formula & symmetry & case & theory & remark & result & expt. \\
\hline
Co$_{3}$MnHf$_{2}$ & R$\bar{3}$m & Ru dopant on a Co site, 1 of 12 replaced & r2SCAN & - & unit-cell parameter a 4.971 Å; length of lattice vector c 11.95 Å; average distance from the dopant site to its 6 nearest neighbors 2.534 Å; relative change in mean atomic volume 1.411 % & - \\
ε-InSe & - & Pt dopant on a Se site (site 1 of 2), 1 of 16 replaced & r2SCAN+rVV10 & - & unit-cell parameter a 4.015 Å; length of lattice vector c 16.25 Å; average distance from the dopant site to its 3 nearest neighbors 2.642 Å; relative change in mean atomic volume -3.739 % & - \\
CaNbGe & I4/mmm & - & r2SCAN & - & unit-cell parameter a 4.029 Å; length of lattice vector c 16.20 Å; crystallographic density D$_{x}$ 5.193 g/cm^3; mean nearest-neighbour (NN) spacing 2.858 Å; mean Ge–neighbor distance (9 nearest neighbors) 2.939 Å & - \\
orthorhombic CdP$_{2}$ & - & Ir dopant on a Cd site, 1 of 16 replaced & r2SCAN & - & unit-cell parameter a 9.873 Å; b-axis length 5.405 Å; length of lattice vector c 5.165 Å; average distance from the dopant site to its 4 nearest neighbors 2.305 Å; relative change in mean atomic volume -1.804 % & - \\
Nb$_{3}$N$_{2}$ & R$\bar{3}$c & - & r2SCAN & - & unit-cell parameter a 5.262 Å; length of lattice vector c 15.55 Å; crystallographic density D$_{x}$ 8.196 g/cm^3; mean nearest-neighbour (NN) spacing 2.139 Å; minimum interatomic distance 2.139 Å & - \\
palmierite-type V$_{2}$Sr$_{3}$O$_{8}$ & - & H dopant on an O site (2-fold site), 1 of 16 replaced & r2SCAN & - & unit-cell parameter a 5.642 Å; length of lattice vector c 20.01 Å; relative change in mean atomic volume 0.632 % & - \\
413 MAX phase AlTi$_{4}$N$_{3}$ & - & Cu dopant on a Ti site (6-fold site), 4.17% Cu doping & r2SCAN & - & unit-cell parameter a 2.985 Å; length of lattice vector c 23.38 Å; average distance from the dopant site to its 6 nearest neighbors 2.188 Å; relative change in mean atomic volume 0.231 % & - \\
CaRbH$_{2}$F & P4/mmm & Ba dopant on a Rb site, 1 of 6 replaced & r2SCAN & - & unit-cell parameter a 4.482 Å; length of lattice vector c 4.469 Å; average distance from the dopant site to its 12 nearest neighbors 3.003 Å; relative change in mean atomic volume -0.571 % & - \\
AgBO2 & C2/m & Si substituting for B, 1 in 8 & r2SCAN & - & unit-cell parameter a 10.09 Å; b-axis length 4.109 Å; length of lattice vector c 5.248 Å; average distance from the dopant site to its 4 nearest neighbors 1.630 Å; relative change in mean atomic volume 5.122 % & - \\
SrTiIr & P4/nmm & V substituting for Ti, 1 in 8 & r2SCAN & - & unit-cell parameter a 4.298 Å; length of lattice vector c 8.223 Å; average distance from the dopant site to its 4 nearest neighbors 2.455 Å; relative change in mean atomic volume -1.684 % & - \\
Hf5Zn & P4/mmm & - & r2SCAN & - & unit-cell parameter a 3.182 Å; length of lattice vector c 12.44 Å; crystallographic density D$_{x}$ 12.62 g/cm^3; mean nearest-neighbour (NN) spacing 3.011 Å; minimum interatomic distance 2.888 Å & - \\
Fe$_{12}$B$_{5}$Si & Immm & - & r2SCAN & - & unit-cell parameter a 6.551 Å; b-axis length 6.831 Å; length of lattice vector c 7.775 Å & - \\
alpha-Al & - & substitutional Ta dopant, 6.25% Ta doping & r2SCAN & - & unit-cell parameter a 3.997 Å; average distance from the dopant site to its 12 nearest neighbors 2.826 Å; relative change in mean atomic volume 0.205 % & - \\
ordered Hf$_{0.6}$Ti$_{0.4}$Se$_{1.8}$Te$_{0.2}$ & P3m1 & - & r2SCAN+D3(BJ) & - & unit-cell parameter a 3.696 Å; length of lattice vector c 31.03 Å & - \\
Sr2NiCu & P63/mmc & - & r2SCAN & - & unit-cell parameter a 4.195 Å; length of lattice vector c 15.73 Å; crystallographic density D$_{x}$ 4.120 g/cm^3; mean nearest-neighbour (NN) spacing 2.774 Å; minimum interatomic distance 2.422 Å & - \\
ordered Hf$_{0.25}$Zr$_{0.25}$Ti$_{0.5}$N & P4/mmm & Ge dopant on a Ti site, 1 of 8 replaced & r2SCAN & - & unit-cell parameter a 3.143 Å; length of lattice vector c 8.874 Å; average distance from the dopant site to its 6 nearest neighbors 2.282 Å; relative change in mean atomic volume 1.512 % & - \\
Mo2 Nb1 Te8 W1 & Pm, no. 6 & selenium on the tellurium site (site 7 of 8), 1/32 substitution & r2SCAN+D3(BJ) & - & unit-cell parameter a 6.402 Å; b-axis length 3.516 Å; length of lattice vector c 13.60 Å; average distance from the dopant site to its 3 nearest neighbors 2.660 Å; relative change in mean atomic volume -0.505 % & - \\
In$_{2}$MnZr$_{6}$ & P$\bar{6}$2m & - & PBEsol & - & unit-cell parameter a 8.040 Å; length of lattice vector c 3.336 Å; crystallographic density D$_{x}$ 7.399 g/cm^3; mean nearest-neighbour (NN) spacing 2.827 Å; mean In–neighbor distance (11 nearest neighbors) 3.102 Å & - \\
Mg2InGa & P4/mmm & Zn substituting for In, 12.5% Zn & r2SCAN & doubtful: the k-mesh, or the interpolation on it, may be too coarse & unit-cell parameter a 3.184 Å; length of lattice vector c 8.034 Å; average distance from the dopant site to its 12 nearest neighbors 3.108 Å; relative change in mean atomic volume -1.329 % & - \\
ordered CdSn$_{0.5}$Si$_{0.5}$As$_{2}$ & I$\bar{4}$2m & - & r2SCAN & - & unit-cell parameter a 5.832 Å; length of lattice vector c 12.27 Å & - \\
InZr$_{3}$C & Cmcm & - & r2SCAN & - & unit-cell parameter a 3.429 Å; b-axis length 12.01 Å; length of lattice vector c 9.306 Å & - \\
GdKTe$_{4}$ & P4/nbm & - & PBEsol & - & unit-cell parameter a 6.744 Å; length of lattice vector c 8.768 Å; crystallographic density D$_{x}$ 5.886 g/cm^3; mean nearest-neighbour (NN) spacing 3.004 Å; minimum interatomic distance 2.810 Å & a = 6.843, c = 8.676 Å (diffraction) \\
RuPtNi3Al3 & Amm2 & - & r2SCAN & - & unit-cell parameter a 2.987 Å; b-axis length 8.064 Å; length of lattice vector c 8.288 Å; crystallographic density D$_{x}$ 9.202 g/cm^3; mean nearest-neighbour (NN) spacing 2.475 Å; mean Ru–neighbor distance (14 nearest neighbors) 2.734 Å & - \\
Pd$_{6}$HfSc & P4/mmm & - & r2SCAN & - & unit-cell parameter a 3.972 Å; length of lattice vector c 7.967 Å & - \\